DFT results

Formula, Space group, System, experiment, Method, Average volume per atom [Å³ per atom]
tetragonal PbSe2, I4/mcm, at 0.5 GPa, -, r2SCAN, 27
BaZnBiBr, R-3m, -, -, HSE06, 36
monoclinic Ta6O, C2/m, at 5 GPa, -, BEEF-vdW, 16
HfWN2, P-6m2, -, -, HSE06, 12
Sr2HgO3, I4/mmm, -, -, PBEsol, 16
trigonal CdBe7S5Se3, P3m1, -, -, r2SCAN, 17
trigonal CdHgZn4S6, P3m1, -, -, PBEsol, 21
rhombohedral Ta2PtAl3, R-3m, -, -, PBEsol, 15
cubic TiOs2Ge, Fm-3m, -, -, HSE06, 14
rhombohedral COS, R3m, at 1.5 GPa, -, MACE-MPA-0+D3(BJ) (machine-learned potential), 20
Hg2Zn2SeS3, C2, -, -, Stillinger-Weber (force field), 23
rhombohedral CaCd2ZnSe4, R3m, -, -, r2SCAN, 29
orthorhombic ZnTa2O6, Imm2, -, ZnTa2O6 (Pbcn): volume = 11.32 Å³/atom (diffraction), PBEsol, 12
HgZn4Te5, R3m, -1.5% uniaxial strain along [1-100], -, Stillinger-Weber (force field), 29
monoclinic LaY3Sb2Se2, Pm, -1% biaxial strain in the (100) plane, -, HSE06, 28
AgPCO, P21/m, -, -, rVV10, 20
tetragonal Rb2MgGeTe4, I-42m, -1.6% biaxial strain in the (100) plane, -, PBEsol, 33
CdZn4Se4Te, Cm, -, -, PBEsol, 24
tetragonal Ti2W2CN, I-4m2, -, -, SevenNet-l3i5 (machine-learned potential), 12
tetragonal Ta5Ni2, I4/mmm, -, -, r2SCAN, 16
rhombohedral Ge7Si3C4, R3m, -, -, GAM, 16
2H-ScCuO2, P6_3/mmc, -, "volume = 12.74 Å³/atom (290 K, diffraction)", PET-MAD-S 1.6 (machine-learned potential), 13
TaNiGa, I4mm, -, -, optPBE-vdW, 14
trigonal SrYPt2Ga2, P-3m1, -, -, r2SCAN, 22
tetragonal TiTaNb, I4mm, -, -, HSE06, 18
rhombohedral MgBiO3, R-3, +2% biaxial strain in the (10-10) plane, -, r2SCAN, 14
cubic La3AlS, Pm-3m, -, -, SCAN, 33
trigonal Al2Ga2Sb3As, P3m1, -, -, LDA, 27
trigonal HfTaGaC, P-3m1, -, -, r2SCAN, 15
monoclinic Mg2CoZn2Cu, C2/m, -, -, HISS, 15
rhombohedral Ag5H4F, R-3m, -, -, r2SCAN, 11
TaMnRu2, P4/mmm, -, -, GAM, 15